Zn4CdSe5 [I-4] by HSE06 => theoretical band gap 2.18 eV; vs lab value: Cd0.2Zn0.8Se (alloy, zincblende, F-43m): band gap = 2.37 eV (film, 300 K, spectroscopic ellipsometry)
α-PbO2-type germania [Pbcn] by PBEsol => theoretical band gap 1.90 eV; vs lab value: GeO2 (rutile, P42/mnm): band gap = 4.68 eV (10 K, optical absorption)
Sr4Ba3O7 [R-3m] by HSE06 => theoretical band gap 4.05 eV
monoclinic HfO2 [P21/c], start: r²SCAN by GW (G₀W₀@r2SCAN) => theoretical band gap 6.24 eV; vs lab value: band gap = 5.8 eV (monoclinic)
Al2Rb2Sb2O7 [P-3m1] by HSE06 => theoretical band gap 4.59 eV
alpha-copper(II) orthovanadate by r2SCAN+U+rVV10 => theoretical band gap 1.10 eV; vs lab value: band gap = 2.18 eV (powder, diffuse reflectance)
layered alpha-lithium aluminum oxide by HSE06 => theoretical band gap 8.50 eV
Zn3RuSc2 [R-3m] by r2SCAN => theoretical band gap 0.00 eV
BaIn2O4 [P21/c] by G0W0 with spin-orbit coupling => theoretical band gap 3.09 eV; vs lab value: band gap = 2.8 eV (monoclinic, powder, diffuse reflectance)
alpha-strontium metatantalate by HSE06 => theoretical band gap 4.86 eV; vs lab value: band gap = 4.4 eV (powder, diffuse-reflection absorption spectroscopy)
cubic Laves phase Pt2Pu by r2SCAN => theoretical band gap 0.00 eV; vs lab value: band gap = 0 eV (MgCu2 type, metallic, no gap)
CuCsO [I4/mmm] by HSE06 => theoretical band gap 2.41 eV
chalcopyrite copper indium sulfide by r2SCAN+rVV10 => theoretical band gap 0.36 eV; vs lab value: band gap = 1.53 eV (chalcopyrite, 300 K)
ThBaN2 [P63/mmc] by r2SCAN => theoretical band gap 0.68 eV
AgTaO3 [R-3c] by HSE06 => theoretical band gap 3.41 eV
InZn3CuS5 [P1] by HSE06 => theoretical band gap 2.19 eV
ZrCa6Se8 [Fm-3m] by r2SCAN+rVV10 => theoretical band gap 1.99 eV
ZnMg3O4 [Cm] by evGW0 => theoretical band gap 5.76 eV
In2Ag2GeSe6 [Cc] by DD-RSH-CAM with spin-orbit coupling => theoretical band gap 1.90 eV; vs lab value: band gap = 1.62 eV (100 K, optical absorption edge)
Tl2Ag2GeTe4 [Ibam] by r2SCAN+rVV10 => theoretical band gap 0.00 eV
Cu2Ba2S3 [C2/m] by DD-r2SCANH with spin-orbit coupling => theoretical band gap 1.73 eV
Hf7GeC16N32 [C2] by r2SCANh => theoretical band gap 3.39 eV
Zn2BaO3 [Immm] by HSEsol => theoretical band gap 3.19 eV
V2Nb2BaO11 [R-3m] by r2SCAN => theoretical band gap 2.62 eV
BeCd4Te5 [I-4] by r2SCAN+rVV10 => theoretical band gap 1.58 eV
CdMg4Se5 [R3m] by HSE06 => theoretical band gap 2.69 eV
ThGeN [P21/m] by HSE06 => theoretical band gap 0.00 eV
Zr3AsN [Cmcm] by r2SCAN => theoretical band gap 0.00 eV
Ag3SbS4 [Pmn21] by r2SCAN => theoretical band gap 0.51 eV
Au2Tl2P2Se6 [C2/m] by HSE06 => theoretical band gap 1.73 eV
As2Te2S [P21/c] by HSE06 => theoretical band gap 1.54 eV
AlIn3O6 [R-3] by HSE06 => theoretical band gap 3.39 eV